Simulation summary

With PET-OMAD-S+D3(BJ) (machine-learned potential), we obtain for Ti4IrRh3As4 (space group P-43m, cubic) a shear modulus (Hill average) of 53.72 GPa, a Young's modulus (Hill average) of 146.0 GPa, an elastic constant C11 of 220.8 GPa, an elastic constant C12 of 148.3 GPa, an elastic constant C44 of 69.97 GPa and a Poisson's ratio (Hill average) of 0.359.
Calculations on ScPtNiCu (space group Pmmm, orthorhombic) with PET-OMat-S (machine-learned potential) yield a shear modulus (Hill average) of 66.84 GPa, a Young's modulus (Hill average) of 174.8 GPa, a Poisson's ratio (Hill average) of 0.308, a longitudinal speed of sound in a polycrystal of 4.777 km/s, a transverse speed of sound in a polycrystal of 2.517 km/s and an elastic Debye temperature of 345.6 K.
With MACE-MPA-0 (machine-learned potential), we obtain for VMo5Sn2 (space group P-4m2) a shear modulus (Hill average) of 105.5 GPa, a Young's modulus (Hill average) of 274.9 GPa, an elastic constant C11 of 428.7 GPa, an elastic constant C12 of 137.1 GPa, an elastic constant C13 of 136.1 GPa and an elastic constant C33 of 418.6 GPa.
With MACE-MPA-0 (machine-learned potential), we obtain for RbSrSb (space group P63/mmc, hexagonal) (on the lattice of KSrSb) a shear modulus (Hill average) of 17.58 GPa, a Young's modulus (Hill average) of 44.10 GPa, an elastic constant C11 of 52.79 GPa, an elastic constant C12 of 21.77 GPa, an elastic constant C13 of 18.86 GPa and an elastic constant C33 of 45.64 GPa.
Calculations on Zr2V2Si3 (space group C2/m, monoclinic) with PET-OMAD-S (machine-learned potential) yield a shear modulus (Hill average) of 78.49 GPa, a Young's modulus (Hill average) of 200.2 GPa, a Poisson's ratio (Hill average) of 0.275, a longitudinal speed of sound in a polycrystal of 6.709 km/s, a transverse speed of sound in a polycrystal of 3.735 km/s and an elastic Debye temperature of 496.2 K.
Calculations on GaAl4N2P3 (space group I-4m2, tetragonal) with PET-OMAD-S (machine-learned potential) yield a shear modulus (Hill average) of 53.59 GPa, a Young's modulus (Hill average) of 138.7 GPa, an elastic constant C11 of 197.0 GPa, an elastic constant C12 of 56.97 GPa, an elastic constant C13 of 93.19 GPa and an elastic constant C33 of 133.9 GPa.
Calculations on rhombohedral silver antimony ditelluride with SevenNet-l3i5 (machine-learned potential) yield a shear modulus (Hill average) of 17.87 GPa, a Young's modulus (Hill average) of 47.69 GPa, an energy relative to the Amm2 structure of -89.68 meV/atom, a Poisson's ratio (Hill average) of 0.334, a longitudinal speed of sound in a polycrystal of 3.202 km/s and a transverse speed of sound in a polycrystal of 1.597 km/s. Measurements on AgSbTe2 (alloy, Fm-3m) find a longitudinal speed of sound of 2.758 km/s (97% dense, ultrasonic pulse-echo) and a transverse speed of sound of 1.629 km/s (97% dense, ultrasonic pulse-echo).
Calculations on CoPtNi3Al3 (space group P4mm, tetragonal) with MACE-MPA-0 (machine-learned potential) yield a shear modulus (Hill average) of 69.37 GPa, a Young's modulus (Hill average) of 184.5 GPa, an elastic constant C11 of 220.8 GPa, an elastic constant C12 of 153.4 GPa, an elastic constant C13 of 163.4 GPa and an elastic constant C33 of 224.6 GPa.
With PET-OMAD-S+D3(BJ) (machine-learned potential), we obtain for Ba5Se4Te (space group I4/m) a shear modulus (Hill average) of 20.90 GPa, a Young's modulus (Hill average) of 53.54 GPa, an elastic constant C11 of 89.63 GPa, an elastic constant C12 of 22.79 GPa, an elastic constant C13 of 10.24 GPa and an elastic constant C33 of 100.8 GPa.
With MACE-MPA-0 (machine-learned potential), we obtain for Cu2Ir (space group Cmcm, orthorhombic) a shear modulus (Hill average) of 54.95 GPa, a Young's modulus (Hill average) of 150.2 GPa, a Poisson's ratio (Hill average) of 0.367, a longitudinal speed of sound in a polycrystal of 4.372 km/s, a transverse speed of sound in a polycrystal of 2.003 km/s and an elastic Debye temperature of 286.5 K.
Calculations on V5IrSi2 (space group P-4m2, tetragonal) with PET-OMat-S (machine-learned potential) yield a shear modulus (Hill average) of 114.9 GPa, a Young's modulus (Hill average) of 291.3 GPa, an elastic constant C11 of 346.4 GPa, an elastic constant C12 of 164.1 GPa, an elastic constant C13 of 97.93 GPa and an elastic constant C33 of 465.9 GPa.
With DFT-r2SCAN, we obtain for Ru7Al (space group Fm-3m, cubic) a shear modulus (Hill average) of 149.4 GPa, a Young's modulus (Hill average) of 384.3 GPa, an elastic constant C11 of 438.4 GPa, an elastic constant C12 of 229.6 GPa, an elastic constant C44 of 190.0 GPa and a Poisson's ratio (Hill average) of 0.286.